DFT results

1. BaW6O12 (R-3), temperature: 300: r2SCAN meta-GGA lattice thermal conductivity along [001] at 300 K obtained by solving the BTE with r2SCAN force constants 5.02 W m-1 K-1
2. Nb8V2Re4O7 (P4/mmm): r2SCAN meta-GGA computed energy band gap 0.00 eV
3. Mn5FeBi6 (R-3): DFT (PBEsol) ρph(300 K) along the most conductive axis 19.13 uOhm cm, average current spin polarisation with electron–phonon scattering alone 87 %, abs(mean current spin polarization), e–ph scattering only 87 %, highest spin polarisation of the phonon-limited conductivity along any direction 90 %
4. Ti2V2AlC3(10-12) slab (P63/mmc): r2SCAN meta-GGA surface formation energy 2.45 J m⁻²
5. DyNbO4 (I41/a): HSE06 hybrid DFT (remark: 4f levels left out) computed energy band gap 5.45 eV; vs observed: DyNbO4 (monoclinic fergusonite, C2/c): band gap = 4.9 eV (powder, 300 K, diffuse reflectance)
6. TbGeH2 (Cmcm): r2SCAN meta-GGA volume 12.6 Å³ per atom
7. Cr4Al3B4 (Immm): r2SCAN meta-GGA ΔHf -0.36 eV atom⁻¹
8. BaLaNb2O3N3(1 0 0) slab (Pmc21): r2SCAN meta-GGA surface formation energy 1.07 J m⁻²
9. AgScP2S6 (P-31c): r2SCAN meta-GGA r2SCAN-calculated ε_inf 6.14
10. Al5SbTe2 (I-42m): r²SCAN+rVV10 volume 29.4 Å³ per atom
11. CaGa2O4 (Pna21): r2SCAN meta-GGA shear elastic modulus 41 GPa, tensile modulus 107 GPa
12. ordered Sn0.5Ge0.5O2 (P2/c): r2SCAN meta-GGA volume 10.4 Å³ per atom
13. ottemannite Sn2S3(1 0 2) slab: r²SCAN+rVV10 surface formation energy 0.31 J m⁻²
14. Ba2GeAs4 (I-42d): r²SCAN+rVV10 net spin moment 0.00 Bohr magnetons per atom
15. NH4Cl phase III: r2SCAN meta-GGA first peak position above the first inflection point 0.5 eV
16. Ba2Gd2O5(1 0 2) slab (P4mm): r2SCAN meta-GGA surface formation energy 0.64 J m⁻²
17. ScHf3N4 (Pm-3m): r2SCAN meta-GGA root mean square Fermi velocity 10.65 10⁵ m/s, a-axis plasma frequency 8.01 eV, ωp,b 8.01 eV, plasma frequency ωp along c 8.01 eV
18. PaMnCSb (P4/nmm), temperature: 300: Boltzmann equation in the hybrid HSE06 average phonon linewidth-to-frequency ratio at 300 K from the Boltzmann transport equation with HSE06 1.09 %, off-diagonal fraction κOD/κL at 300 K from phonon Boltzmann transport at the HSE06 level 1.26 %
19. MgMnB4 (Pbam): HSE06 hybrid DFT ΔHf -0.13 eV atom⁻¹
20. chalcopyrite CuAlS2 (I-42d), carriers: electrons: PBEsol, with HSE06's band energies percentage of n-type resistivity due to acoustic-phonon scattering, rounded to the nearest 5% 5 %, electron density-of-states effective mass (HSE06) 0.26 m₀
21. Mg20CoO21 (P-3m1): r²SCAN+U shear elastic modulus 132 GPa, tensile modulus 313 GPa
22. La4COBr2 (P-3m1): r2SCAN meta-GGA (remark: the magnetic order is undecided) net spin moment 0.07 Bohr magnetons per atom
23. V2SiO4 (Pmma): r²SCAN+U ρ 4.54 g/cm^3, E_hull (compound itself excluded from the hull) 17 meV/atom
24. CsAcSiO4 (P212121): r2SCAN meta-GGA shear elastic modulus 30 GPa, tensile modulus 77 GPa
25. PbAs2Te4(0 0 1) slab (P21/m): r²SCAN+rVV10 IP 5.03 eV
26. In2Sb2B3N3Te6 (P3): rev-vdW-DF2 volume 24.4 Å³ per atom
27. PbLa2Te4(1 1 2) slab (I-42d): r²SCAN+rVV10 surface formation energy 0.53 J m⁻²
28. LuBi3O6 (R-3), wavelength: 193: HSE06 with independent particles, at long wavelengths n(0) (HSE06, IPA) 2.20, long-wavelength birefringence in the independent-particle approximation with HSE06 bands 0.065
29. Ni3Sb (I4/mmm): r²SCAN, at 300 K with vibrations r2SCAN volume at 300 K including vibrational effects 12.76 Å³ per atom; vs observed: Ni3Sb (Pmmn): volume = 13.02 Å³/atom (diffraction)
30. Rb2HgGe (C2/m): HSE06 hybrid DFT computed smallest valence-to-conduction band separation at the same k-point 0.55 eV
31. Ga4GeSe4 (I-4): r²SCAN+rVV10 ρ 5.11 g/cm^3, E_hull (compound itself excluded from the hull) 19 meV/atom, atomization energy per atom 3.58 eV atom⁻¹
32. Bi2MoO6 (Pca21): AMSET (on r²SCAN's bands) μe in the photodiode 3.9 cm²/(V s), photodiode hole mobility μh 1.9 cm²/(V s)